Calculated properties

## Pd8Cd7AuBi2 (#5)
DFT-PBEsol results
average volume per atom: 17.7 A^3/atom

## V3Rh7 (#12)
r2SCAN+rVV10 results
average volume per atom: 13.4 A^3/atom

## V11Fe (#71)
DFT (r2SCAN) results
average volume per atom: 12.9 A^3/atom

## La4Ag2O (I4/mmm)
MACE-MPA-0 (machine-learned potential) results
average volume per atom: 27.6 A^3/atom

## FeNi5W2 (#139)
DFT (r2SCAN) results
average volume per atom: 11.6 A^3/atom

## CSiGe2 (#31)
MACE-MPA-0 (machine-learned potential) results
remark: doubtful: it relaxed to a cell whose proportions differ from the given one's by over 8%
average volume per atom: 16.1 A^3/atom

## Ca5LaN4 (#12)
DFT (r2SCAN) results
average volume per atom: 20.5 A^3/atom

## SrPbZn2O2S2 (#156)
r2SCAN+rVV10 results
average volume per atom: 19.1 A^3/atom

## Sr12AgPt3 (R-3)
MACE-MPA-0 (machine-learned potential) results
average volume per atom: 43.9 A^3/atom

## Ti2FeIr (#123)
DFT (r2SCAN) results
average volume per atom: 14.1 A^3/atom

## half-Heusler TaCoSn (#216)
DFT-PBEsol results
average volume per atom: 17.0 A^3/atom

## BaSr3O8 (#69)
SevenNet-l3i5 (machine-learned potential) results
average volume per atom: 16.3 A^3/atom

## Ta2O5 (#55)
DFT (r2SCAN) results
average volume per atom: 17.3 A^3/atom
experimental value: Ta2O5 (Pmmm): volume = 12.73 Å³/atom (diffraction)

## ZrTiPt2Pd4 (#123)
hybrid DFT (HSE06) results
average volume per atom: 15.4 A^3/atom

## TaTi3Mo2Pt2 (I4mm)
DFT-PBEsol results
average volume per atom: 15.6 A^3/atom

## Ta2Ru3Rh3 (#6)
DFT (r2SCAN) results
average volume per atom: 14.5 A^3/atom

## RuCuGa2 (#123)
DFT (r2SCAN) results
average volume per atom: 13.4 A^3/atom

## Rb2OsO4 (#121)
DFT (r2SCAN) results
average volume per atom: 24.8 A^3/atom

## KTlCdSiS4 (#23)
DFT (r2SCAN) results
average volume per atom: 24.5 A^3/atom

## Li8SrCaBi4 (#10)
DFT (LDA) results
average volume per atom: 22.4 A^3/atom

## Zr2TiNi4Si4 (#44)
PET-OMat-S (machine-learned potential) results
average volume per atom: 13.9 A^3/atom

## Ta5WMo6 (#71)
DFT-PBEsol results
average volume per atom: 16.2 A^3/atom

## chalcopyrite CdSnAs2 (I-42d)
rev-vdW-DF2 results
average volume per atom: 29.6 A^3/atom

## Y4CSeS (#74)
DFT (r2SCAN) results
average volume per atom: 23.8 A^3/atom